Computed values

crystal  symmetry  system  functional  remark  result  experimental value
MoCo₂Ti  I4/mmm  -  WC  -  N(E) within ~0.2 eV of EF 1.153 states/eV per atom; avg. Fermi velocity vF 3.249 10⁵ m/s  -
YIrIn  C2/m  -  vdW-DF-cx  -  N(E) within ~0.2 eV of EF 0.499 states/eV per atom  -
BaPdBi₂  Cmcm  -  WC  -  N(E) within ~0.2 eV of EF 0.361 states/eV per atom  -
Li₇Al  P1̄  -  r²SCAN+SOC  -  N(E) within ~0.2 eV of EF 0.362 states/eV per atom  -
Ti₃Nb₂Mo₂  C2/m  -  optB88-vdW  -  N(E) within ~0.2 eV of EF 1.235 states/eV per atom  -
VPdGa  P6₃/mmc  -  GGA-PBEsol  not the ground state; doubtful  N(E) within ~0.2 eV of EF 1.034 states/eV per atom  -
Al5N2As2Sb  R3m  -  vdW-DF-cx  -  N(E) within ~0.2 eV of EF 0.150 states/eV per atom  -
TaNb₂N₃  Immm  under an applied pressure of 6 GPa  GGA-PBEsol  -  N(E) within ~0.2 eV of EF 0.432 states/eV per atom  -
HfTi3C3Si  R3m  -  r²SCAN  -  N(E) within ~0.2 eV of EF 0.269 states/eV per atom  -
Ba2Zn2GeSn  P-6m2  +3% uniaxial strain along [0001]  r²SCAN  -  N(E) within ~0.2 eV of EF 0.261 states/eV per atom; σ_uniaxial (tensile > 0) 1.750 GPa  -
Zr₃S₂Se₂Te₂  P3m1  -  HSE06+D3(BJ)  -  N(E) within ~0.2 eV of EF 0.098 states/eV per atom  -
MnPd₂Au  Fm3̄m  -  LDA (VWN)  -  N(E) within ~0.2 eV of EF 0.267 states/eV per atom; avg. Fermi velocity vF 6.681 10⁵ m/s; spin polarisation near the Fermi level 7.39 %; highest spin moment of any atom 3.918 μ_B  -
CuPb₅  P4/mmm  -  BEEF-vdW  -  N(E) within ~0.2 eV of EF 0.460 states/eV per atom  -
IrGe  Pnma  -  rMS-RPBEl  -  N(E) within ~0.2 eV of EF 0.538 states/eV per atom  -
ZrCo₅  F4̄3m  -  r²SCAN  -  N(E) within ~0.2 eV of EF 1.108 states/eV per atom; spin polarisation near the Fermi level -62.45 %; Voigt–Reuss–Hill shear modulus 61.28 GPa; Hill-averaged Young's modulus 164.8 GPa; C11 221.0 GPa; C12 154.4 GPa  -
La₆Co₂Mn  P3̄1m  -  SOGGA  doubtful  N(E) within ~0.2 eV of EF 0.983 states/eV per atom  -
Co3Ni2  P4/mmm  -  GGA-PBEsol  -  N(E) within ~0.2 eV of EF 1.112 states/eV per atom; spin polarisation near the Fermi level -72.58 %; Voigt–Reuss–Hill shear modulus 120.8 GPa; Hill-averaged Young's modulus 310.2 GPa; C11 443.5 GPa; C12 95.31 GPa  -
PtNi₂Te₃Se₃  R3  keeping the PtPd₂Te₃Se₃ lattice  LDA  -  N(E) within ~0.2 eV of EF 0.448 states/eV per atom  -
VCo3B2  P6/mmm  -  GGA-PBEsol  -  N(E) within ~0.2 eV of EF 0.788 states/eV per atom  -
cubic Mn₃Ga  Fm3̄m  (111) in-plane biaxial strain of +2%  GGA-PBEsol  -  N(E) within ~0.2 eV of EF 1.079 states/eV per atom; avg. Fermi velocity vF 1.509 10⁵ m/s; highest spin moment of any atom 2.765 μ_B; magnetocrystalline anisotropy energy (MAE, easy axis positive) -0.010 meV/atom; Ku -0.131 MJ/m³; atomic orbital magnetic moment (most magnetic element) 0.024 μ_B  unstrained Mn3Ga (D0_22, I4/mmm): magnetic anisotropy constant 1 MJ/m³ (298 K); unstrained Mn3Ga (I4/mmm): ordered moment 3 μB (powder, for Mn, neutron diffraction)
Ir₅Ni₃  I4̄m2  (001) in-plane biaxial strain of -2.4%  GGA-PBEsol  -  N(E) within ~0.2 eV of EF 1.462 states/eV per atom; strain energy per atom 22.90 meV/atom; average in-plane stress (tensile positive) -12.60 GPa  -
Au3Mg  I4/mmm  +1% uniaxial strain along [001]  OFR2  -  N(E) within ~0.2 eV of EF 0.296 states/eV per atom; avg. Fermi velocity vF 11.35 10⁵ m/s; strain energy per atom 0.275 meV/atom; σ_uniaxial (tensile > 0) 0.590 GPa  -
Nb₂VC  P6₃/mmc  -  rSCAN  -  N(E) within ~0.2 eV of EF 0.612 states/eV per atom; spin polarisation near the Fermi level 30.46 %; highest spin moment of any atom 1.746 μ_B  -
TiZn₂Al₅  C2/m  (010) in-plane biaxial strain of -2%  HSE06  -  N(E) within ~0.2 eV of EF 0.247 states/eV per atom; strain energy per atom 7.392 meV/atom; average in-plane stress (tensile positive) -3.894 GPa  -